{"formula": "Cs₂GeBr₄", "sg": "Cmcm", "xc": "r2SCAN+rVV10", "volume [Å³/atom]": 38.4}
{"formula": "LiBF4", "sg": "I-4", "experiment": "LiBF4 (P3121): volume = 12.67 Å³/atom (200 K, diffraction)", "xc": "r2SCAN+rVV10", "volume [Å³/atom]": 13.2}
{"formula": "La₂Ge₂I", "sg": "P6₃/mmc", "xc": "r2SCAN+rVV10", "volume [Å³/atom]": 28.7}
{"formula": "β-TeO₂", "experiment": "volume = 15.36 Å³/atom (diffraction)", "xc": "r2SCAN+D4", "volume [Å³/atom]": 15.4}
{"formula": "Ba₂AcAu₃Si₃", "sg": "P6₃/mmc", "xc": "r2SCAN+rVV10", "volume [Å³/atom]": 26.2}
{"formula": "SrCa₇Pd₂", "sg": "P4mm", "xc": "r²SCAN", "volume [Å³/atom]": 37.5}
{"formula": "CuNbSe₂", "sg": "P6₃mc", "xc": "r²SCAN", "volume [Å³/atom]": 18.9}
{"formula": "RbSCN", "sg": "Cm", "xc": "r2SCAN+rVV10", "volume [Å³/atom]": 23.0}
{"formula": "ZrOsSn", "sg": "P-62m", "xc": "r²SCAN", "volume [Å³/atom]": 18.9}
{"formula": "Cs₂KLaF₆", "sg": "Fm-3m", "xc": "r²SCAN", "volume [Å³/atom]": 22.9}
{"formula": "LiBiSe₂", "sg": "Fd-3m", "xc": "r²SCAN", "volume [Å³/atom]": 24.4}
{"formula": "ZnIBr", "sg": "P222₁", "xc": "r2SCAN+rVV10", "volume [Å³/atom]": 32.5}
{"formula": "YInS₂", "sg": "R-3m", "xc": "PBE", "volume [Å³/atom]": 26.0}
{"formula": "Ag₂O₃", "sg": "Fdd2", "experiment": "volume = 12.36 Å³/atom (diffraction)", "xc": "r²SCAN", "volume [Å³/atom]": 12.5}
{"formula": "CuCd₄PS₃", "sg": "P3m1", "xc": "HSE06", "volume [Å³/atom]": 23.4}
{"formula": "Na₄WMo₃O₁₄", "sg": "P2₁", "xc": "r²SCAN", "volume [Å³/atom]": 12.3}
{"formula": "Nd8Ti8O19Se9", "sg": "C2/m", "xc": "r²SCAN", "volume [Å³/atom]": 17.1}
{"formula": "CaAlVO₅", "sg": "C2/c", "xc": "r2SCAN+rVV10", "volume [Å³/atom]": 11.4}
{"formula": "LuIrAl", "sg": "Pnma", "xc": "r²SCAN", "volume [Å³/atom]": 18.2}
{"formula": "AgBaLuSe₃", "sg": "Cmcm", "xc": "r2SCAN+rVV10", "volume [Å³/atom]": 26.0}
{"formula": "RbMo₂SbO₈", "sg": "P2/c", "xc": "r2SCAN+rVV10", "volume [Å³/atom]": 15.8}
{"formula": "Na₃VSeS₃", "sg": "Cc", "xc": "r2SCAN+rVV10", "volume [Å³/atom]": 22.2}
{"formula": "kyawthuite (BiSbO₄)", "experiment": "volume = 12.86 Å³/atom (293 K, diffraction)", "xc": "r²SCAN", "volume [Å³/atom]": 13.1}
{"formula": "Pb₂(PF₆)F₃", "sg": "P321", "xc": "r2SCAN+rVV10", "volume [Å³/atom]": 15.3}
{"formula": "LiN", "sg": "Immm", "xc": "r²SCAN", "volume [Å³/atom]": 9.0}
{"formula": "LiBeSnF₇", "sg": "P2₁/c", "xc": "r2SCAN+rVV10", "volume [Å³/atom]": 16.0}
{"formula": "PdSO₃", "sg": "P2₁/m", "xc": "optB86b-vdW", "volume [Å³/atom]": 14.4}
{"formula": "NdAsTe", "sg": "Pnma", "xc": "r2SCAN+rVV10", "volume [Å³/atom]": 27.0}
{"formula": "CsKAsP₂", "sg": "Fmmm", "xc": "r2SCAN+rVV10", "volume [Å³/atom]": 33.0}
{"formula": "rock-salt CsBr", "case": "no spin", "xc": "r²SCAN", "volume [Å³/atom]": 48.9}
{"formula": "W₉Al₂Si", "sg": "Immm", "xc": "r²SCAN", "volume [Å³/atom]": 15.4}
{"formula": "LiMgIrAl", "sg": "P4/nmm", "xc": "r²SCAN", "volume [Å³/atom]": 14.6}